First-principles data

Si3Ge2Sn (P3m1), +1% biaxial strain in the (0001) plane
functional: DFT-PBEsol
volume: 23.4 Å³/atom

tetragonal hafnia, 5 GPa
functional: DFT-PBE
volume: 10.9 Å³/atom
measured: HfO2 (P21/c) at ambient pressure: volume = 11.53 Å³/atom (diffraction)

Rh (Fm-3m)
functional: GFN1-xTB (tight binding)
volume: 14.2 Å³/atom
measured: volume = 13.75 Å³/atom (diffraction)

cubic Pb2ZrHfO6 (Fm-3m, No. 225)
functional: revPBE
volume: 14.8 Å³/atom

HfGeO4 (P-4m2)
functional: DFT (LDA)
volume: 10.1 Å³/atom
measured: HfGeO4 (I41/a): volume = 10.34 Å³/atom (diffraction)

SiGe (R-3m)
functional: DFT-PBE
volume: 22.1 Å³/atom

Ti4NiP (P4/mcc), -1.5% biaxial strain in the (100) plane
functional: DFT-PBEsol
volume: 14.1 Å³/atom

TaVN2 (P-6)
functional: DFT-PBEsol
volume: 10.1 Å³/atom

orthorhombic TiNbGe2Si2 (F222, No. 22)
functional: vdW-DF
volume: 16.3 Å³/atom

CaF2-type chromium dioxide
functional: DFT-PBEsol
volume: 8.4 Å³/atom
measured: CrO2 (P42/mnm): volume = 9.50 Å³/atom (diffraction)

orthorhombic GeSiO4 (Cmmm, No. 65), uniaxially strained by -1.2% along [001]
functional: PET-OMAD-S+D3(BJ) (machine-learned potential)
volume: 8.5 Å³/atom

tetragonal TiVO4 (I-4m2, No. 119)
functional: DFT-PBE
volume: 11.3 Å³/atom

orthorhombic ScPb2SbO6 (Imm2, No. 44), -2.4% equibiaxial strain in (100)
functional: PET-MAD-S 1.6 (machine-learned potential)
volume: 13.2 Å³/atom

rhombohedral Pb5S3Te2 (R-3m, No. 166)
functional: DFT-PBEsol
volume: 28.6 Å³/atom

wurtzite AlN (P63mc)
functional: DFT-r2SCAN
volume: 10.4 Å³/atom
measured: volume = 10.43 Å³/atom (diffraction)

α-quartz silicon dioxide, -1.2% equibiaxial strain in (0001)
functional: DFT-PBE
volume: 13.1 Å³/atom
measured: unstrained SiO2 (P3221): volume = 12.58 Å³/atom (298 K, diffraction)

PbSn4S5 (I4/mmm)
functional: DFT-r2SCAN
volume: 25.1 Å³/atom

monoclinic Ni3Sn2Bi2 (Cm, No. 8), uniaxially strained by +2% along [100]
functional: SevenNet-0 (machine-learned potential)
volume: 19.9 Å³/atom

orthorhombic cesium strontium bromide (Pnma, No. 62), +1% equibiaxial strain in (001)
functional: DFT-PBE
volume: 42.7 Å³/atom

hexagonal TiCu (P-6m2, No. 187)
functional: DFT-PBEsol
volume: 13.8 Å³/atom
measured: TiCu (P4/mmm): volume = 14.08 Å³/atom (diffraction)

tetragonal PbZnSSe (P4/mmm, No. 123), 2 GPa
functional: DFT-r2SCAN
volume: 22.4 Å³/atom

L12 yttrium trialuminide
functional: DFT-PBEsol
volume: 18.8 Å³/atom

tetragonal lead scandium tantalate (P4/mmm, No. 123), 4 GPa
functional: DFT-PBE
volume: 13.5 Å³/atom

cubic MnCo (Pm-3m, No. 221)
functional: MEAM (force field)
volume: 11.4 Å³/atom